DFT results

compound	symmetry	case	functional	result	expt.
Ti2Al3	-	(100)-oriented film, ≈8-Å-thick layer, film plane {110} in the underlying cubic frame	r2SCAN meta-GGA	density of states within about 0.2 eV of the Fermi level 0.700 states/eV per atom	-
AcHgO6I	P312	neutral I interstitial, 27-atom cell, from the pure elements	r2SCAN meta-GGA	formation energy 3.1 eV	-
Sr2GaNbO6	I4/m	(100) surface, 11.1 Å slab	HSE06 hybrid DFT	calculated band gap 4.4 eV	bulk Sr2GaNbO6 (I4/m): band gap 3.8 eV (powder, diffuse reflectance)
K2CuVSe4	Fddd	(100) surface, 5.5 Å slab	r2SCAN+rVV10	electron affinity 3.7 eV	-